Simulation summary

## indium(III) selenide in Cc, temperature: 600, bands: hse06, carriers: holes, doping: 19
strained cells' levels (r2SCAN, without spin-orbit coupling) results
deformation potential E<sub>def</sub> of the valence band: 2.1 eV

## potassium zirconium oxide (K<sub>2</sub>Zr<sub>2</sub>O<sub>5</sub>) in Pnna
r2SCAN+rVV10 results
volume: 15.1 A^3/atom
experimental value: volume 15.36 Å³/atom (diffraction)